Calculated properties

Calculations on V4MoAl (P4/mmm) (at 4 GPa) with MACE-MPA-0 (machine-learned potential) (remark: without LO-TO splitting) yield a top zone-centre optical mode of 350 cm^-1. With HSE, we obtain for fluorite-type PtGa2 ([001] axis strained by +2%, remaining dimensions unchanged) (remark: without LO-TO splitting) a top zone-centre optical mode of 163 cm^-1. With MACE-MPA-0 (machine-learned potential), we obtain for Sr2Ru4Ge2AsP (Amm2) (+1% biaxial strain in the (100) plane) (remark: without LO-TO splitting) a top zone-centre optical mode of 334 cm^-1. Calculations on NaLiV2S4 (P-3m1) (keeping the NaLiTa2S4 lattice) with r²SCAN (remark: without LO-TO splitting) yield a top zone-centre optical mode of 420 cm^-1. Calculations on Y2Ir3Ga (R-3m) with GGA-PBEsol (remark: without LO-TO splitting) yield a top zone-centre optical mode of 279 cm^-1. With GGA-PBEsol, we obtain for Cu2AuIn2 (P3m1) (remark: without LO-TO splitting) a top zone-centre optical mode of 215 cm^-1. Calculations on chalcopyrite-type ZnSiP2 with r²SCAN (remark: without LO-TO splitting) yield a top zone-centre optical mode of 487 cm^-1. Measurements on it find a highest zone-centre phonon of 494 cm⁻¹ (optical phonon spectroscopy). Calculations on Heusler FeCo2Ge (Fm-3m) with MACE-MPA-0 (machine-learned potential) (remark: without LO-TO splitting) yield a top zone-centre optical mode of 219 cm^-1. With HSE, we obtain for hcp Cd (at 1.5 GPa) (remark: without LO-TO splitting) a top zone-centre optical mode of 91 cm^-1. Calculations on TiBiS2 (P-6m2) with PET-OMat-S (machine-learned potential) (remark: without LO-TO splitting) yield a top zone-centre optical mode of 373 cm^-1. Calculations on wurtzite CdTe (at 8 GPa) with PET-OMAD-S (machine-learned potential) (remark: without LO-TO splitting) yield a top zone-centre optical mode of 188 cm^-1. In experiments on CdTe (F-43m) at ambient pressure, the highest zone-centre phonon is 141 cm⁻¹ (Raman scattering). With r²SCAN, we obtain for CaInLiS3 (C2/m) (remark: without LO-TO splitting) a top zone-centre optical mode of 426 cm^-1.